B27-titanium monoboride, +0.5% (001) biaxial strain | PET-OMat-S (machine-learned potential) | volume: 11 A^3/atom [experiment: unstrained TiB (Pnma): volume = 10.67 Å³/atom (diffraction)]
AuCuSn₂ (space group P-3m1, #164), +3% (0001) biaxial strain | DFT (PBEsol) | volume: 21 A^3/atom
YKO₂ (space group P6₃/mmc, #194), at a pressure of 1.5 GPa | HSE06@PBE | calculated E_g: 2.7 eV
Cs₂SnAs₂ (space group Ibam, #72) | DFT (r2SCAN) | heat of formation: -0.6 eV per atom
Al₂GeSiO₇ (space group Cm, #8), +0.5% (001) biaxial strain | SevenNet-0 (machine-learned potential) | strain energy: 0.391 meV per atom | direction-averaged in-plane stress σ_ip (positive for tension): 1.153 GPa
ordered Sn₀.₅Ge₀.₅Se₁.₂₅S₀.₇₅, ultrathin sheet, -1.2% in-plane biaxial strain | DFT-LDA (remark: doubtful: the gap is so narrow that the bands may be inverted) | harmonic average of the effective mass of holes over crystal directions: 0.334 m_0
westerveldite (iron arsenide) | WC | total magnetic moment per atom: 0.0 μB per atom
HfZrTiN₃ (space group P3m1, #156), -2% axial strain in the [0001] direction | DFT (PBEsol) | volume: 11 A^3/atom
zirconium nitride (ZrN) (space group P6₃/mmc, #194), +1% axial strain in the [0001] direction | DFT (PBEsol) | lowest zone-center optical phonon frequency (negative if imaginary): 121.4 1/cm
Ge2SSe, sheet | HSE06@PBE (remark: doubtful: the step to a band edge, which was taken from another method's bands, may not hold here) | calculated E_g: 1.4 eV
In4GaP4As (space group Imm2) | DFT-LDA | lowest zone-center optical phonon frequency (negative if imaginary): 46.40 1/cm
Ga₆AlP₃As₄ (space group R3m, #160), -1% (0001) biaxial strain | DFT (PBEsol) | m_e*: 0.10 m_0
ordered Cd₀.₅Zn₀.₅C₂N₂S₂ (space group I-4, #82), -1.2% axial strain in the [001] direction | DFT (PBEsol) | harmonic average of the effective mass of holes over crystal directions: 3.760 m_0 | strain energy: 0.095 meV per atom | uniaxial tensile stress (negative in compression): -0.028 GPa
NiPt₃Pd₂Au₂ (space group Fmm2, #42), +2.25% (010) biaxial strain | DFT (PBE) | unit-cell edge length a: 5.660 angstrom | b-axis length: 9.194 angstrom | unit-cell edge length c: 9.855 angstrom | calculated density: 16.20 g/cm^3 | mean nearest-neighbour distance: 2.768 angstrom | distance from nickel to the closest atom in its first coordination shell: 2.726 angstrom
Co₃Ni₂Si₁₀ (space group C2/m, #12), -2% axial strain in the [001] direction | DFT (PBEsol) | largest Si–ligand distance in the first coordination shell: 2.693 angstrom | avg. transverse strain ε_T: 0.494 %
SrPdCdCu (space group F-43m) | LDA (VWN) | calculated E_g: 0.0 eV
ordered MgSn₀.₅Si₀.₅N₂ (space group I-4, #82), +4.5% (001) biaxial strain, out-of-plane dimension fixed | HSE06@PBE | calculated minimum direct band gap: 3.094 eV
Sb₄O₄SeTe (space group C2/m, #12) | PBE+D3(BJ) | heat of formation: -0.9 eV per atom
GaAlBN3 (space group P3m1) | r2SCAN0 | calculated minimum direct band gap: 5.784 eV
SnZnSSe (space group P4/mmm, #123) | PBE+D3(BJ) | density of states within about 0.2 eV of the Fermi energy: 0.219 states/eV per atom | average electron speed at the Fermi level: 8.272 10⁵ m/s
WMo₂ReS₈ (space group Pmm2, #25) | DFT-LDA (remark: doubtful: it includes the strain energy of another functional's geometry) | heat of formation: -0.9 eV per atom
AlB₇N₈ (space group Cmm2, #35), -1% axial strain in the [001] direction | HSE06@PBE | calculated minimum direct band gap: 5.452 eV
Na3NbS4 (space group P-43m) | SevenNet-l3i5 (machine-learned potential) | heat of formation: -1.1 eV per atom
ordered LiBr₀.₇₅Cl₀.₂₅ (space group Pm-3m, #221) | hybrid DFT (HSE06) | calculated minimum direct band gap: 6.445 eV
zinc-blende ZnS (space group F-43m, #216) | GLLB-SC | harmonic average of the effective mass of holes over crystal directions: 0.409 m_0 [experiment: hole mass = 0.59 m_e (zincblende, 300 K)]
HfSn₃Se₈ (space group Pm-3m, #221) | RPBE | density of states within about 0.4 eV of the Fermi energy: 0.725 states/eV per atom
Ni₂SbTe₂ (space group P6₃/mmc, #194) | rev-vdW-DF2 | density of states within about 0.2 eV of the Fermi energy: 0.513 states/eV per atom
Nb3VC4 (space group Pm-3m) | rev-vdW-DF2 | volume: 11 A^3/atom
palladium silicide (Pd₂Si) (space group Pnma, #62) | r2SCAN+rVV10 | calculated E_g: 0.0 eV [experiment: Pd2Si (P-62m): band gap = 0 eV (a metal, no gap)]
ZnSiN2 (space group P21/c), -1% biaxial strain in the (001) plane | SevenNet-l3i5 (machine-learned potential) | strain energy: 2.121 meV per atom | direction-averaged in-plane stress σ_ip (positive for tension): -3.063 GPa
SrNbPS₆ (space group P312, #149) | SevenNet-0 (machine-learned potential) | lowest zone-center optical phonon frequency (negative if imaginary): -162.3 1/cm
ScLaBiFeO₆ (space group R3, #146), +2.4% (0001) biaxial strain, out-of-plane dimension fixed | DFT (PBE) | total magnetic moment per atom: 0.5 μB per atom